{"formula": "rhombohedral MnSnO₃", "sg": "R3c, rhombohedral", "xc": "rigid-ion Morse (force field)", "volume [Å³ per atom]": 11.8, "observed": "MnSnO3 (R-3): volume = 12.02 Å³/atom (diffraction)"}
{"formula": "orthorhombic CoFePt₂Ni₄", "sg": "Pmmm, orthorhombic", "case": "under biaxial strain of +0.8% in the (001) plane", "xc": "GGA-PBE", "density of states within about 0.2 eV of the Fermi level [states/eV per atom]": 1.184, "spin polarisation near the Fermi level [%]": -66.00, "largest spin moment on one atom [μB]": 2.912}
{"formula": "GaSb3SeTe5", "sg": "Pm", "xc": "LDA", "formation energy [eV per atom]": -0.15}
{"formula": "rock-salt LuTe", "sg": "Fm-3m", "xc": "GGA-PBE", "volume [Å³ per atom]": 27.6, "observed": "volume = 26.48 Å³/atom (diffraction)"}
{"formula": "tetragonal In₂SbAs", "sg": "P-4m2, tetragonal", "xc": "B3PW91", "computed band gap [eV]": 0.00, "observed": "InAs0.50Sb0.50 (alloy, zinc blende, F-43m): band gap = 0.11 eV (film, 5 K, magneto-infrared transmission)"}
{"formula": "orthorhombic Si₂CN₄", "sg": "Aea2, orthorhombic", "case": "under biaxial strain of +2.4% in the (001) plane", "xc": "MACE-MPA-0 (machine-learned potential)", "energy relative to the unstrained cell [meV/atom]": 19.57, "mean in-plane stress, positive in tension [GPa]": 9.267}
{"formula": "tetragonal CoCu₂Al", "sg": "P4mm, tetragonal", "xc": "GGA-PBE", "density of states within about 0.2 eV of the Fermi level [states/eV per atom]": 0.485, "mean Fermi velocity [10⁵ m/s]": 4.024, "spin polarisation near the Fermi level [%]": 10.96, "largest spin moment on one atom [μB]": 0.409}
{"formula": "tetragonal HfSiO₄", "sg": "P-42₁m, tetragonal", "xc": "PBE0", "computed smallest direct gap [eV]": 5.605}
{"formula": "cubic LiMg₂Zn", "sg": "Fm-3m, cubic", "xc": "LAK", "volume [Å³ per atom]": 18.1}
{"formula": "ZrSiO4", "sg": "P21/m", "xc": "GGA-PBEsol", "density [g/cm³]": 4.730, "mean distance to the nearest neighbour [Å]": 1.739, "lattice constant a [Å]": 5.354, "lattice constant b [Å]": 3.584, "lattice constant c [Å]": 6.845, "β of the conventional cell [°]": 101.5, "observed": "ZrSiO4 (phase not stated): density = 4.6 g/cm³ (293 K)"}
{"formula": "monoclinic MgZnBr₄", "sg": "P2/m, monoclinic", "xc": "rev-vdW-DF2", "formation energy [eV per atom]": -1.41}
{"formula": "Li2Te", "sg": "Fm-3m", "case": "at 4 GPa", "xc": "GW (G₀W₀@PBE)", "computed smallest direct gap [eV]": 5.098}
{"formula": "monoclinic TiSiO₄", "sg": "P2, monoclinic", "case": "under biaxial strain of +1.5% in the (100) plane", "xc": "LDA", "computed band gap [eV]": 3.92}
{"formula": "RbAgF3", "sg": "Pm-3m", "case": "+1% uniaxial strain along [111], other dimensions held", "xc": "LDA", "mean distance to the nearest neighbour [Å]": 2.310, "shortest distance from Rb to its first shell of neighbours [Å]": 3.010, "longest distance from Rb to its first shell of neighbours [Å]": 3.030}
{"formula": "Sr2HfRuO6", "sg": "P4/mmm", "xc": "GGA-PBE", "lattice constant a [Å]": 5.722, "lattice constant c [Å]": 4.057, "density [g/cm³]": 6.886, "mean distance to the nearest neighbour [Å]": 2.176}
{"formula": "InGaN2", "sg": "R3m", "xc": "HSE", "computed band gap [eV]": 1.10, "observed": "In0.5Ga0.5N (alloy, wurtzite, P63mc): band gap = 1.75 eV (film, 295 K, optical absorption)"}
{"formula": "monoclinic MnFe₂", "sg": "C2/m, monoclinic", "case": "uniaxial strain ∥ [001]: +2.4%", "xc": "GGA-PBE", "density of states within about 0.4 eV of the Fermi level [states/eV per atom]": 1.110, "largest spin moment on one atom [μB]": 1.666}
{"formula": "monoclinic Si₆C₅Ge", "sg": "Cm, monoclinic", "case": "under biaxial strain of +2.4% in the (001) plane, other dimensions fixed", "xc": "GGA-PBE", "density of states within about 0.4 eV of the Fermi level [states/eV per atom]": 0.078, "mean in-plane stress, positive in tension [GPa]": 9.453}
{"formula": "tetragonal TiGeO₄", "sg": "P-42₁m, tetragonal", "case": "lattice parameters set to HfGeO₄ values", "xc": "HSEsol", "computed band gap [eV]": 2.86}
{"formula": "Pd4SiGe3", "sg": "Pm", "xc": "SevenNet-l3i5 (machine-learned potential)", "shear modulus (Hill average) [GPa]": 26.22, "Young's modulus (Hill average) [GPa]": 73.40}
{"formula": "Ti2Cr3Si", "sg": "P63/mmc", "xc": "GGA-PBE", "magnetic moment [μB per atom]": 0.00}
{"formula": "SnSi5", "sg": "P3m1", "xc": "r²SCAN", "elastic Debye temperature [K]": 493.1}
{"formula": "As₂Te₃", "case": "freestanding sheet, biaxial strain ε∥ = +4.8%", "xc": "GGA-PBE", "ionization energy [eV]": 5.11}
{"formula": "Ni2WSn", "sg": "Fm-3m", "xc": "SevenNet-l3i5 (machine-learned potential)", "shear modulus (Hill average) [GPa]": 40.15, "Young's modulus (Hill average) [GPa]": 113.1, "elastic constant C11 [GPa]": 229.3, "elastic constant C12 [GPa]": 193.1, "elastic constant C44 [GPa]": 67.83, "Poisson's ratio (Hill average)": 0.408}